Calculated properties

crystal	space group	method	atomic volume [Å3/atom]	experiment
Nb5Mo4Rh	P4/mmm	DFT (r2SCAN)	16.6	-
Mn4Te3Se	P-6m2	DFT (r2SCAN)	23.3	-
Mn3VO8	Cmc21	r2SCAN+U	10.2	-
Rh2CuZn3	P4/mmm	DFT (r2SCAN)	13.0	-
NaPbCuO4	Imma	DFT (r2SCAN)	13.6	-
YZrMo4	F-43m	DFT (r2SCAN)	18.9	-
FeAlB	Pmma	DFT (r2SCAN)	9.7	-
Co5PdS8	F-43m	DFT (r2SCAN)	15.2	-
La6Ge3TeS2	C2/m	r2SCAN+rVV10	29.7	-
LaMg2Zn4	I4/mmm	DFT (r2SCAN)	19.4	-
Li3InU3Se8	R-3m	DFT (r2SCAN)	25.3	-
Ni3S2	P-421m	DFT (r2SCAN)	13.3	Ni3S2 (R32): volume = 13.60 Å³/atom (diffraction)
TlPt2S3	R-3m	r2SCAN+rVV10	21.8	-
Fe5Co2	C2/m	DFT (r2SCAN)	11.5	-
ordered Mg0.5Zn0.5Ag3	P-6m2	DFT (r2SCAN)	16.9	-
La3PtIn	P21/m	DFT (r2SCAN)	30.8	-
Na2Cu2PaSe4	C2/m	DFT (r2SCAN)	22.8	-
KCaNpCl6	P-31c	r2SCAN+U	32.9	-
Sr3IrC4	C2/m	DFT (r2SCAN)	18.9	-
AgPbI3	Cmc21	r2SCAN+rVV10	39.4	-
BaCaMn2O5	P4/mmm	r2SCAN+U	12.5	-
CeHTe	P63/mmc	DFT (r2SCAN)	22.2	-
PdAsTe4	P2/m	r2SCAN+rVV10	26.9	-
NiZrF6	Fm-3m	r2SCAN+U	16.1	-
Sr2Zn5Sn3	P4mm	DFT (r2SCAN)	23.2	-
Ta2Ni3Ru3	Pmmm	DFT (r2SCAN)	13.3	-
YNi4CuSn2	R-3m	DFT (r2SCAN)	15.6	-
ZnPu2F8	C2/m	DFT (r2SCAN)	14.6	-
RbTlGe2Br6	C2/c	r2SCAN+rVV10	34.0	-
Ti5B2Se	I4/mcm	DFT (r2SCAN)	13.3	-
Y3InGa	Fmm2	DFT (r2SCAN)	26.9	-
FeNbN	P4/nmm	DFT (r2SCAN)	11.1	-